Computed values

Ga4AlP5 (space group I-4), on the lattice of Ga4AlAs5 / HSE06@PBE / computed band gap 1.9 eV
molybdenum phosphide (space group P-6m2, no. 187), -2.4% axial strain in the [0001] direction / SevenNet-0 (machine-learned potential) / E_strained − E_unstrained 5.960 meV atom⁻¹ / tension-positive uniaxial stress -5.390 GPa
indium monotelluride (space group R3m, no. 160), at the lattice parameters of InSe / LDA (remark: without LO-TO splitting) / highest optical phonon frequency at Γ 246 cm^-1
Nb2CSi (space group Pmmn, no. 59) / PET-OMAD-S (machine-learned potential) / cell volume per atom 14 Å3/atom
GaNaTe2 (space group P4/mmm, no. 123) / PBEsol (remark: doubtful) / DOS within ~0.4 eV of EF 0.422 states/eV per atom
PdK2C2 (space group P-3m1, no. 164), +1.2% axial strain in the [0001] direction / vdW-DF-cx / lowest Γ-point phonon frequency excluding acoustic modes (imaginary reported as negative) 54.84 cm^-1
Hg2SeTe (space group R3m, no. 160) / PBEsol / cell volume per atom 32 Å3/atom
rock-salt sodium fluoride / PBE / cell volume per atom 13 Å3/atom [measured: volume 12.49 Å³/atom (341 K, diffraction)]
Mo2Si5C7 (space group R3m, no. 160), at 4 GPa / PBEsol / cell volume per atom 11 Å3/atom
B5NP4 (space group Cm, no. 8), -3% axial strain in the [010] direction / PBEsol / cell volume per atom 10 Å3/atom
Al4Rh3 (space group Cm, no. 8) / PBE / DOS within ~0.2 eV of EF 0.375 states/eV per atom
Mo2SSe3 (space group P3m1, no. 156) / PBE+D3(BJ) / lowest Γ-point phonon frequency excluding acoustic modes (imaginary reported as negative) 31.08 cm^-1
Mo2S3Te (space group P3m1, no. 156), -1.5% axial strain in the [0001] direction / PET-OMat-S+D3(BJ) (machine-learned potential) / E_strained − E_unstrained 0.764 meV atom⁻¹ / tension-positive uniaxial stress -0.844 GPa
NiCoB (space group Fmmm, no. 69) / LDA / total magnetic moment per atom 0.2 μB per atom
wurtzite SiGe (space group P63mc) / PBE / Hill shear modulus 55.01 GPa / Young's modulus (Voigt–Reuss–Hill average) 132.5 GPa / ΔE relative to Pmna 25.81 meV atom⁻¹
CuSnO2, sheet, +2.4% biaxial strain in its plane / RPBE / lowest Γ-point phonon frequency excluding acoustic modes (imaginary reported as negative) 142.1 cm^-1
ZnIn2Te4 (space group I-4) / PBE / cell volume per atom 36 Å3/atom
MgGeO3 (space group R-3), on the lattice of MgTiO3 / PBE / computed minimum direct energy gap 3.341 eV [measured: unstrained MgGeO3 (Pbca): optical gap 5.68 eV (polycrystal, 295 K, diffuse reflectance)]
Mn2CuAgAs2 (space group Pm, no. 6), +1.5% axial strain in the [100] direction / PBE / a 7.261 angstrom / b 3.611 angstrom / cell length c 7.890 angstrom / density 7.374 g cm⁻³ / ⟨dNN⟩ 2.498 angstrom / shortest As–neighbor distance in the first coordination shell 2.410 angstrom
Sn2HfSe6, atomically thin sheet / PBE+SOC / ionization potential (IP) 5.8 eV
cubic titanium carbide / r2SCAN / K0 262 GPa [measured: bulk modulus 242 GPa (rock-salt)]
MnHgCuO4 (space group Cmcm, no. 63) / PBE+U / max. atomic spin moment ms 3.570 μB
2H-tungsten ditelluride, +1.5% axial strain in the [1-100] direction / rev-vdW-DF2 / computed band gap 0.8 eV [measured: WTe2 (1T' monolayer, Pmn21): band gap 0.06 eV (monolayer, film, doped, ARPES)]
cubic GeTe (space group Fm-3m) / r2SCAN / cell volume per atom 27 Å3/atom [measured: volume 27.16 Å³/atom (diffraction)]